| Formula | Symmetry | Case | Theory | Remark | Result | measured |
|---|---|---|---|---|---|---|
| ordered W₀.₅Mo₀.₅S₂ | - | atomically thin sheet, on the lattice of WMoSe4 | Stillinger-Weber (force field) | without LO-TO splitting | highest Γ-point phonon frequency 494 cm-1 | - |
| InNiAuMn | F-43m | - | vdW-DF | - | net spin moment 1.00 Bohr magnetons per atom | - |
| ordered PtSe₀.₂₅S₁.₇₅ | - | atomically thin sheet, +0.5% biaxial strain in its plane | GFN1-xTB (tight binding) | - | direction-averaged hole mass m_h (harmonic mean) 1.743 m₀; E_strain 0.473 meV per atom; average in-plane stress (tensile positive) 0.389 N/m | - |
| SnPbSr₂O₆ | Fm-3m | - | PBEsol | - | bulk modulus 138 GPa | - |
| cubic TaYBa₂O₆ | - | +2% uniaxial strain along [110] | PET-OMat-S (machine-learned potential) | - | E_strain 3.584 meV per atom; uniaxial tensile stress (negative in compression) 3.695 GPa | - |
| SnGeSTe | R3m | - | rev-vdW-DF2 | without LO-TO splitting | highest Γ-point phonon frequency 195 cm-1 | - |
| Sb₂Te₃ | R-3m | - | PBE+D3(BJ) | - | elastic stiffness c44 38.48 GPa | - |
| CoPt2NiGe4 | Pm | - | r2SCAN | - | unit-cell edge length a 5.423 Å; b lattice parameter 3.580 Å; length of lattice vector c 6.062 Å; density ρ 11.26 g/cm3; average nearest-neighbor distance 2.383 Å; cell angle beta (conventional cell) 90.25 degrees | - |
| NiAs-type SnAu | - | - | WC | - | D(E) averaged from about 0.2 eV below to about 0.2 eV above E_F 0.327 states/eV per atom; Fermi velocity averaged over the Fermi surface 11.50 10⁵ m/s | - |
| Sn₃SSe₅ | P3m1 | - | PBE+D3 | - | electron effective mass m* 0.27 m₀ | - |
| NbRu | P4/mmm | - | PBEsol | - | unit-cell edge length a 3.030 Å; length of lattice vector c 3.366 Å; density ρ 10.43 g/cm3; average nearest-neighbor distance 2.724 Å; shortest bond length from Ru to its first coordination sphere 2.724 Å; largest Ru–ligand distance in the first coordination shell 3.366 Å | a = 3.11 Å (β' martensite, tetragonal, intermediate-temperature phase) |
| Si₅C₃Ge₂ | I-4m2 | at 1.5 GPa | GFN1-xTB (tight binding) | - | calculated band gap E_g 0.22 eV | - |
| CdPbTe₂ | P3m1 | - | PBE | doubtful | electron effective mass m* 0.33 m₀ | - |
| NiCoGe₄ | R-3m | - | PET-OMat-S (machine-learned potential) | without LO-TO splitting | highest Γ-point phonon frequency 231 cm-1 | - |
| NiAs-type ZrTe | - | - | PBE | - | D(E) averaged from about 0.2 eV below to about 0.2 eV above E_F 0.417 states/eV per atom | - |
| TaYLi₄O₆ | C2 | - | r2SCAN | - | electron effective mass m* 0.88 m₀ | - |
| ScAlN2 | R-3m | - | TPSS | - | calculated E_g (direct) 2.591 eV | - |
| ordered Si₀.₅Ge₀.₅ | Fm-3m | - | r2SCAN | - | N(E_F) 0.434 states/eV per atom; Fermi velocity averaged over the Fermi surface 14.06 10⁵ m/s | - |
| mitrofanovite Pt3Te4 | R-3m | -0.8% biaxial strain in the (0001) plane | PBE+D3(BJ) | - | V/N 22.9 Å^3/atom | unstrained Pt3Te4 (R-3m): volume 23.21 Å³/atom (diffraction) |
| beta-Y₂Si₂O₇ | C2/m | +3% uniaxial strain along [001], other dimensions held | PBEsol | - | electron effective mass m* 0.49 m₀ | - |
| AlB₃As₄ | Imm2 | - | PET-OMat-S+D3(BJ) (machine-learned potential) | - | V/N 19.9 Å^3/atom | - |
| Tl2MoO6 | P-31m | - | PBEsol | - | elastic Debye temperature θ_D 363.5 K | - |
| AgLiH₂O₂ | Pma2 | at 6 GPa | PW91 | doubtful | direction-averaged hole mass m_h (harmonic mean) 1.036 m₀ | - |
| AlGaAsSb | P3m1 | - | CHGNet 0.3.0 (machine-learned potential) | - | lowest zone-centre optic mode frequency (negative when imaginary) 37.95 cm-1 | - |
| TiSSe | - | atomically thin sheet | LDA | - | E_vac − E_F 5.62 eV | - |
| Cd3SeTe2 | P-3m1 | - | PBEsol | doubtful | D(E) averaged from about 0.2 eV below to about 0.2 eV above E_F 0.352 states/eV per atom | - |
| ordered Hf₀.₂₅Ti₀.₇₅N | Pm-3m | - | PBE | - | enthalpy of formation -1.66 eV/atom | - |
| Al₃CoTi₂ | P4mm | at 7.5 GPa | PET-MAD-S 1.6 (machine-learned potential) | - | V/N 13.8 Å^3/atom | - |
| Mg₆S₃Te₂Se | P31m | - | HSE06@PBE | - | calculated E_g (direct) 2.734 eV | - |
| RuSrO₃ | Imma | - | r2SCAN | - | net spin moment 0.40 Bohr magnetons per atom | RuSrO3 (orthorhombic): saturation moment per atom 0.28 μB (low temperature) |
| ordered AlAs₀.₅Sb₀.₅ | P4/mmm | at 4 GPa | LDA | without LO-TO splitting | highest Γ-point phonon frequency 301 cm-1 | - |
| KS₃Cl | R3m | - | MACE-MPA-0 (machine-learned potential) | - | enthalpy of formation -0.31 eV/atom | - |